Calculated properties

Task: estimate the DFT (PBEsol) result for FeMn2Ti3 in P4/mmm.
Answer: net spin moment 0.18 μB/atom

In the lab, Co2MnGe (Fm-3m) at ambient pressure shows a saturation moment per atom of 1.27 μB (low temperature compared to Tc, SQUID magnetometry).
Q: What does r2SCAN meta-GGA give for Heusler Co2MnGe (at p = 2.5 GPa)?
A: The net spin moment is 1.25 μB/atom.

Task: estimate the LDA+SOC result for TiAs in P-6m2.
Answer: net spin moment 0.28 μB/atom

Q: What does mBJ give for defect chalcopyrite Ga2MnSe4 (-3.6% biaxial strain parallel to (001), zero out-of-plane strain)?
A: The net spin moment is 0.71 μB/atom.

Task: estimate the HSE06 hybrid DFT result for HgMn3Te4 in R3m (remark: not the ground state).
Answer: net spin moment 1.88 μB/atom

Q: What does BLYP give for SnNiO2 in P63/mmc (remark: not the ground state)?
A: The net spin moment is 0.37 μB/atom.

Q: What does HISS give for AuRh in P-6m2 (on the lattice of IrRh)?
A: The net spin moment is 0.63 μB/atom.

Task: estimate the r2SCAN meta-GGA result for FeW3 in Cmmm.
Answer: net spin moment 0.58 μB/atom

Task: estimate the r2SCAN meta-GGA result for VNbF6 in I4/mmm (+4.5% biaxial strain parallel to (001), zero out-of-plane strain).
Answer: net spin moment 0.00 μB/atom

Q: What does AM05 give for CrPdFe2Ni2 in Imm2 (remark: not the ground state)?
A: The net spin moment is 1.70 μB/atom.

Q: What does r2SCAN meta-GGA give for BaMn2Bi2 in P-3m1 (remark: not the ground state)?
A: The net spin moment is 1.98 μB/atom.

Task: estimate the DFT-LDA result for BiTiS2 in P-6m2 (keeping the TiBiSe2 lattice).
Answer: net spin moment 0.00 μB/atom

Task: estimate the DFT (PBEsol) result for Ga2Co3Sr in P6/mmm.
Answer: net spin moment 0.39 μB/atom

Q: What does r2SCAN meta-GGA give for Mg2Ti3 in R-3m?
A: The net spin moment is 0.44 μB/atom.

Q: What does HSE06 hybrid DFT give for FeAsS4 in C2/m (remark: not the ground state)?
A: The net spin moment is 0.17 μB/atom.

Experiment gives Mn3Ge (D0_22, I4/mmm) a saturation moment per atom of 0.23 μB (298 K, composition Mn3.4Ge).
Task: estimate the DFT (PBEsol) result for Cu3Au-type Mn3Ge.
Answer: net spin moment 1.25 μB/atom

Task: estimate the revTPSS result for Ni2CuIn in P4/mmm (on the lattice of Pd2CuIn).
Answer: net spin moment 0.00 μB/atom

Q: What does r2SCAN meta-GGA give for AlCo3 in Fm-3m?
A: The net spin moment is 1.22 μB/atom.

Task: estimate the r2SCAN+rVV10 result for InMoOCl4 in C2.
Answer: net spin moment 0.14 μB/atom

Q: What does optB88-vdW give for CoSc6O12 in R-3?
A: The net spin moment is 0.16 μB/atom.

Task: estimate the DFT (PBEsol) result for CuCoTa10 in C2/m.
Answer: net spin moment 0.05 μB/atom

In the lab, CoPd (Fm-3m) shows a saturation moment per atom of 1.16 μB (extrapolated to 0 K and infinite field, magnetic induction).
Q: What does LDA (VWN) give for CoPd in P4/mmm?
A: The net spin moment is 1.11 μB/atom.

Q: What does DFT (PBEsol) give for Mn2SrAs2 in P-3m1 (keeping the SrMn2P2 lattice)?
A: The net spin moment is 0.76 μB/atom.

Q: What does DFT-LDA give for FeRbTe2 in C2/c?
A: The net spin moment is 0.00 μB/atom.

Experiment gives AlCo2V (Fm-3m) a saturation moment per atom of 0.4875 μB.
Task: estimate the BLYP result for Heusler AlCo2V.
Answer: net spin moment 0.50 μB/atom

Task: estimate the DFT-LDA result for AlTiCo10 in Imm2.
Answer: net spin moment 0.92 μB/atom

Task: estimate the DFT (PBEsol) result for IrBaSiO6 in P312 (+1% axial strain in the [11-20] direction).
Answer: net spin moment 0.14 μB/atom

Task: estimate the HSE12s result for AuNi5 in P4/mmm (remark: doubtful: the cell isn't fully relaxed).
Answer: net spin moment 0.90 μB/atom

Task: estimate the DFT (PBEsol) result for Ru4Mo3V in P-6m2.
Answer: net spin moment 0.09 μB/atom

Task: estimate the SCAN result for OsTi2 in P-3m1.
Answer: net spin moment 0.43 μB/atom

Task: estimate the DFT-LDA result for zinc-blende NiN (keeping the MnN lattice).
Answer: net spin moment 0.00 μB/atom

Q: What does DFT-LDA give for Hf4PtCo in P4/mmm?
A: The net spin moment is 0.00 μB/atom.